Tl2VCl3F3 (space group #42) | r2SCAN (remark: doubtful: the cell and its end members may not have kept one structure) | mixing energy relative to Tl2VF6 and Tl2VCl6 in the Fm-3m structure: -33.11 meV per atom
Co4Ni8Cu (space group #12) | EAM (force field) | average volume per atom: 11.0 Å3/atom
CaPdCd (space group Pnma), (100) surface, 10.8 Å film | r2SCAN | average distance from each atom to its closest neighbor: 2.821 angstrom | slab thickness between the outermost nuclei: 10.27 angstrom | separation of the closest pair of atoms: 2.687 angstrom
CuGaBr4 (space group #82), neutral Ga vacancy, 30-site supercell | HSE06 | average outward movement of the atoms coordinating the defect site: -0.043 angstrom | maximum displacement of a host atom from its unrelaxed position: 0.568 angstrom
Cd2HgS2Te(100) slab (space group #44), 12.9 Å thick film | optB86b-vdW | IP: 5.58 eV
Mg2InBi (space group Pmmn), (100) surface, 10.6 Å film | PBEsol (remark: doubtful: the cells may differ in a second way, such as a distortion that only some of them made, so their differences needn't come from the stated change) | work function: 3.67 eV
alpha-Bi2Se3, substitutional Y impurity at the Bi site, on 1 of 14 sublattice sites | rVV10 | substitution energy: -3.58 eV
HfSe3 (space group #11) | HSE06+D3(BJ) | calculated maximum bandgap in the neighbourhood of the Fermi energy: 0.986 eV | calculated energy of the lowest unoccupied state relative to the highest occupied state: 0.986 eV; vs measured: band gap = 1.02 eV